* α-Ba2ZrF8: DFT (r2SCAN) ΔE_f -4.2 eV atom⁻¹
* Mg2Ag3Ga (Cmmm): DFT (r2SCAN) ΔE_f -0.1 eV atom⁻¹
* IrS4 (P21/c): r²SCAN+rVV10 ΔE_f -0.3 eV atom⁻¹
* Pd2Ag2Zn (I4/mmm): DFT (r2SCAN) ΔE_f -0.3 eV atom⁻¹
* LiZnCl3 (C2/m): r²SCAN+rVV10 ΔE_f -1.7 eV atom⁻¹
* CuAl5Se8 (F-43m): DFT (r2SCAN) ΔE_f -0.9 eV atom⁻¹
* Ag8MnGa7O16 (C2/m): DFT (r2SCAN) ΔE_f -1.4 eV atom⁻¹
* TiRh4In3 (I4/mmm): DFT (r2SCAN) ΔE_f -0.6 eV atom⁻¹
* Ru3Ir5 (I-4m2): DFT (r2SCAN) ΔE_f 0.0 eV atom⁻¹
* Y5GeS4 (I4/m): r²SCAN+rVV10 ΔE_f -2.1 eV atom⁻¹
* Hf2ZrN4 (I-42d): DFT (r2SCAN) ΔE_f -1.8 eV atom⁻¹
* ZrSi2O6 (C2/c): DFT (r2SCAN) ΔE_f -3.2 eV atom⁻¹
* PtBe16Sn8Ge7As32 (P2): DFT (r2SCAN) ΔE_f -0.2 eV atom⁻¹
* TiCoGe (P-62m): DFT (r2SCAN) ΔE_f -0.6 eV atom⁻¹
* PbHo5Te5 (C2/m): r²SCANh ΔE_f -1.5 eV atom⁻¹
* CaCu2Al (P63/mmc): DFT (r2SCAN) ΔE_f -0.3 eV atom⁻¹
* cubic Laves phase ThIr2: DFT (r2SCAN) ΔE_f -0.9 eV atom⁻¹ [experiment: formation enthalpy -234 kJ/mol, or -0.808 eV per atom (give or take 0.035, by high-temperature direct synthesis calorimetry)]
* LuSc16In15O48 (R3): r²SCANh ΔE_f -2.9 eV atom⁻¹
* WNiSi (Pnma): DFT (r2SCAN) ΔE_f -0.4 eV atom⁻¹
* Na3Fe5O9 (C2/c): r²SCAN+U ΔE_f -1.8 eV atom⁻¹
* trigonal ZrMo2O8 (P-31c): r²SCAN+D4 ΔE_f -2.6 eV atom⁻¹
* LaHBr2 (P63/mmc): rev-vdW-DF2 ΔE_f -1.7 eV atom⁻¹
* PaNBr (R-3m): optB86b-vdW ΔE_f -1.8 eV atom⁻¹
* Ba8Sr23IrO32 (Pmmm): PBE0 ΔE_f -2.6 eV atom⁻¹